| Compound | Space group | System | Functional | Total magnetic moment per atom [μ_B/atom] | expt. |
|---|---|---|---|---|---|
| SnFe3 | P63/mmc | 120° spin configuration | AM05 | 0.00 | SnFe3 (P63/mmc): saturation moment per atom 1.7 μB (single crystal, 2 K, SQUID magnetometry) |
| CuCoO4 | Cmmm | same cell size and shape as IrCuO4 | r2SCAN meta-GGA | 0.66 | - |
| Ni3CoRu6 | P4mm | same cell size and shape as Fe6CoNi3 | DFT (PBEsol) | 0.08 | - |
| Ni2Pt3 | P-1 | FM state | DFT (PBEsol) | 0.45 | - |